Calculated properties

compound & space group & case & functional & remark & result & lab value \\
\hline
zinc blende CuBr & - & - & GFN1-xTB (tight binding) & - & bulk modulus B 51 GPa & bulk modulus = 36.6 GPa (powder, high-pressure neutron diffraction) \\
rhombohedral CdHgZn2Te4 & R3m, No. 160 & - & Stillinger-Weber (force field) & - & average volume per atom 31.0 A^3/atom & - \\
CdMn3V4O12 & C2/m & - & r²SCAN & - & maximum local spin moment 4.350 μ_B & - \\
HfTiN2 & P4/mmm & - & MACE-MPA-0 (machine-learned potential) & - & elastic tensor component C44 108.7 GPa; Hill-averaged Poisson ratio 0.281; polycrystalline longitudinal sound velocity 6.776 km/s; isotropic aggregate VS 3.741 km/s; Debye temperature from elastic constants 562.1 K & - \\
monoclinic Mg3Zn3Al4N8 & C2, No. 5 & +3% uniaxial strain along [010] & MACE-MPA-0 (machine-learned potential) & - & average volume per atom 11.5 A^3/atom & - \\
wurtzite ZnSe & P63mc & +2% biaxial strain in the (0001) plane, other dimensions held & HSE06@PBE & - & calculated band-gap energy 2.27 eV & unstrained ZnSe (wurtzite, P63mc): band gap = 2.8 eV \\
wurtzite AlN & - & +1% uniaxial strain along [0001], other dimensions held & MEAM (force field) & - & strain energy per atom 1.156 meV/atom; uniaxial stress σ (positive in tension) 3.538 GPa & - \\
rhombohedral Ti2Ru4PtAl3 & R3m, No. 160 & - & r²SCAN+rVV10 & - & calculated band-gap energy 0.00 eV & - \\
monoclinic ordered Ta0.25Nb0.75C & C2/m, No. 12 & on the lattice of TaNb3N4 & r²SCAN & - & mean distance to the closest neighbouring atom 2.191 Å; mean C-site bond distance (CN = 6) 2.210 Å & - \\
ZrPtS2Se2 & - & sheet, +3% uniaxial strain in its plane, at right angles to a shortest lattice vector & revPBE & doubtful & mh* (harmonic average over directions) 0.365 m0 & - \\
ordered Bi2Se1.5Te1.5 & - & sheet & revTPSS & doubtful & electron affinity 4.64 eV & - \\
Ba2SrHf3O9 & P4/mmm & - & revPBE & - & effective mass of electrons 0.48 m0 & - \\
orthorhombic AlBN2 & Pmm2, No. 25 & at 6 GPa & r²SCAN+rVV10 & - & effective mass of electrons 0.61 m0 & - \\
monoclinic Mg2CdZnSe4 & Pm, No. 6 & - & PBE0@PBE & - & calculated minimum direct band gap 3.124 eV & - \\
cubic LiAg2Ge & Fm-3m, No. 225 & on the lattice of LiAg2In & r²SCAN & - & calculated band-gap energy 0.00 eV & - \\
alpha-Si3N4 & - & - & PBE0@PBE & - & calculated minimum direct band gap 6.897 eV & optical gap = 5.6 eV (powder, diffuse reflectance edge) \\
Al2InGa3Sb6 & P31m & +2.4% biaxial strain in the (0001) plane & GGA-PBEsol & - & a-axis length 7.746 Å; c-axis length 7.128 Å; crystal density 4.969 g/cc; mean distance to the closest neighbouring atom 2.692 Å; shortest Sb–neighbor distance in the first coordination shell 2.670 Å; maximum first-shell Sb–neighbour separation r_max 2.835 Å & - \\
tetragonal TiTaRu2 & P4/mmm, No. 123 & - & PET-MAD-S 1.6 (machine-learned potential) & - & elastic tensor component C44 85.94 GPa; Hill-averaged Poisson ratio 0.294; polycrystalline longitudinal sound velocity 4.752 km/s; isotropic aggregate VS 2.568 km/s; Debye temperature from elastic constants 344.1 K & - \\
fluorite-type AuIn2 & - & - & GGA-PBEsol & - & average volume per atom 23.1 A^3/atom & volume = 22.91 Å³/atom (diffraction) \\
rhombohedral GaBAs2 & R3m, No. 160 & - & LDA & - & average volume per atom 17.6 A^3/atom & - \\
monoclinic ordered Hf0.75Zr0.25N & C2/m, No. 12 & -3% uniaxial strain along [010] & r²SCAN & - & average volume per atom 11.5 A^3/atom & - \\
tetragonal InGaAl2N4 & P-42m, No. 111 & +6.75% shear strain between [110] and [001] & GW (G0W0@PBE) & - & calculated minimum direct band gap 2.939 eV & - \\
RbYCdN2 & P-4m2 & - & PET-MAD-S 1.6 (machine-learned potential) & without LO-TO splitting & ω_max(Γ) 409 1/cm & - \\
FeB-type TiSi & - & - & GGA-PBEsol & - & a-axis length 6.452 Å; b-axis length 3.623 Å; c-axis length 4.964 Å; crystal density 4.348 g/cc; mean distance to the closest neighbouring atom 2.468 Å; shortest Si–neighbor distance in the first coordination shell 2.391 Å & a = 6.55, b = 3.64, c = 4.99 Å (published cell of synthetic TiSi, on the paper's own axes), density = 4.24 g/cm³ (orthorhombic) \\
rhombohedral W3Fe & R-3m, No. 166 & - & GGA-PBE & - & formation energy from the elements 0.13 eV atom⁻¹ & - \\
trigonal InGa2As3 & P3m1, No. 156 & - & GGA-PBEsol & doubtful & elastic tensor component C44 30.75 GPa; Hill-averaged Poisson ratio 0.284; calculated Vickers hardness (empirical relation) 4.784 GPa; polycrystalline longitudinal sound velocity 4.412 km/s; isotropic aggregate VS 2.421 km/s; Debye temperature from elastic constants 276.6 K & - \\
tetragonal TiGeO4 & P-42_1m, No. 113 & -1.5% biaxial strain in the (001) plane & GGA-PBE & - & average volume per atom 10.0 A^3/atom & - \\
rhombohedral RbIF2 & R-3m, No. 166 & - & PBE+D3(BJ) & - & mh* (harmonic average over directions) 2.197 m0 & - \\
monoclinic SnCuSi2O6 & C2/c, No. 15 & - & SCAN & - & maximum local spin moment 0.715 μ_B & - \\
monoclinic FeCoB & Cm, No. 8 & - & PET-OMat-S (machine-learned potential) & - & minimum optical phonon frequency ω_min at the Γ point (imaginary modes negative) 156.9 1/cm & - \\
Ni & Fm-3m & spins alternating (001) planes & LDA & doubtful: it includes the strain energy of another functional's geometry & total energy relative to the FM-initialised calculation 39.27 meV per Ni atom & - \\
Ge2BiGaTe5 & P3m1 & -4.5% biaxial strain in the (0001) plane & rev-vdW-DF2 & - & out-of-plane strain normal to (0001) 3.389 % & - \\